{"compound": "Cs2 Ge1 I6", "space_group": "Fm-3m", "method": "PW91", "remark": "without LO-TO splitting", "highest phonon wavenumber at q = 0 (without LO–TO splitting) [1/cm]": 149}
{"compound": "Ni1 Ru3 Si4", "space_group": "R3", "method": "GGA-PBEsol", "mean density of states in a window of roughly ±0.2 eV centred on E_F [states/eV per atom]": 0.657}
{"compound": "Al1 K1 O6 Zr2", "space_group": "Amm2", "system": "started as Amm2", "method": "MACE-MPA-0 (machine-learned potential)", "mean atomic volume [Å³ per atom]": 19.0}
{"compound": "Mn1 Zn3", "space_group": "P63/mmc", "method": "revTPSS", "computed E_g [eV]": 0.00}
{"compound": "Co1 Ni2 Pd1 Si8", "space_group": "Cm", "system": "at 6 GPa", "method": "r²SCAN", "mean atomic volume [Å³ per atom]": 13.0}
{"compound": "rocksalt CdS", "space_group": "Fm-3m", "method": "AM05", "energy relative to wurtzite [meV/atom]": 122.3}
{"compound": "Ga1 Li1 S2", "space_group": "R3m", "method": "GGA-PBEsol", "E_form [eV/atom]": -0.92}
{"compound": "ordered W0.5Mo0.5S1.25Se0.75", "space_group": "Pm", "system": "+2.4% uniaxial strain along [100]", "method": "GW (G0W0 from PBE)", "computed smallest direct gap [eV]": 1.733}
{"compound": "Co1 Pd1 Pt1", "space_group": "P3m1", "method": "SevenNet-0 (machine-learned potential)", "lowest optical phonon frequency at Γ (imaginary shown as negative) [1/cm]": 63.52}
{"compound": "WMoS2Se2", "space_group": "P-6m2", "system": "+1% biaxial strain in the (0001) plane", "method": "r2SCAN+D3(BJ)", "lowest optical phonon frequency at Γ (imaginary shown as negative) [1/cm]": 27.85}
{"compound": "Ge1 In2 O7 Si1", "space_group": "Cm", "system": "+1% biaxial strain in the (010) plane", "method": "HSE06@PBE", "computed smallest direct gap [eV]": 4.223}
{"compound": "Mo1 Se2 Te2 Ti1", "space_group": "P-6m2", "method": "r2SCAN+rVV10", "computed E_g [eV]": 0.00}
{"compound": "GaAl2N3", "space_group": "Cm", "method": "HSE06@PBE", "computed E_g [eV]": 4.50, "lab value": "GaAl2N3 (alloy, P63mc): band gap 4.87 eV (film, optical transmittance and reflectance)"}
{"compound": "Mn3 O6 Ti1", "space_group": "R3", "method": "vdW-DF-cx", "hole effective mass m_h* harmonically averaged over directions [m_e]": 1.159, "maximum local spin moment [μ_B]": 4.148}
{"compound": "Al2 As3 Ga1", "space_group": "Imm2", "system": "-3.6% uniaxial strain along [100], other dimensions held", "method": "mBJ", "hole effective mass m_h* harmonically averaged over directions [m_e]": 0.273}
{"compound": "Hf1 S1 Se1", "space_group": "C2/m", "system": "+3.6% shear strain between [010] and [100]", "method": "PBE+D3(BJ)", "mean distance to the closest neighbouring atom [Å]": 2.581, "shortest Hf–X distance (X in the first shell) [Å]": 2.543, "maximum first-shell bond length around hafnium [Å]": 2.666}
{"compound": "Al1 Nb1 O4", "space_group": "P-4m2", "method": "PBE0@PBE", "computed smallest direct gap [eV]": 4.900}
{"compound": "ordered W0.5Mo2.5CrN4", "space_group": "Cm", "method": "GGA-PBE", "remark": "doubtful: it includes the strain energy of another functional's geometry", "E_form [eV/atom]": -0.38}
{"compound": "ordered GeS0.25Se0.75", "space_group": "Pmc21", "method": "rev-vdW-DF2", "a-axis length [Å]": 7.674, "length of lattice vector b [Å]": 4.368, "cell parameter along the c axis [Å]": 10.90, "calculated density [g cm⁻³]": 5.085, "mean distance to the closest neighbouring atom [Å]": 2.526, "shortest Se–X distance (X in the first shell) [Å]": 2.574}
{"compound": "GaAlNP", "space_group": "Cm", "system": "-1% biaxial strain in the (010) plane", "method": "GGA-PBEsol", "effective mass of electrons [m_e]": 0.15}
{"compound": "TiTa", "space_group": "Cmmm", "system": "+1% biaxial strain in the (001) plane", "method": "SevenNet-0 (machine-learned potential)", "elastic strain energy [meV/atom]": 0.497, "average in-plane stress (tensile positive) [GPa]": 0.504}
{"compound": "Ag1 Cu1 Ni1 Sn1", "space_group": "Pmm2", "method": "GGA-PBEsol", "mean density of states in a window of roughly ±0.2 eV centred on E_F [states/eV per atom]": 0.411}
{"compound": "ordered ReSe0.5Te1.5", "space_group": "P3m1", "method": "LAK", "mean density of states in a window of roughly ±0.2 eV centred on E_F [states/eV per atom]": 0.340, "spin polarization near the Fermi level [%]": 95.58, "maximum local spin moment [μ_B]": 1.253}
{"compound": "ordered Na0.5Li0.5Cl0.5Br0.5", "space_group": "R3m", "system": "at 1.5 GPa", "method": "GW (G0W0 from PBE)", "computed E_g [eV]": 7.16}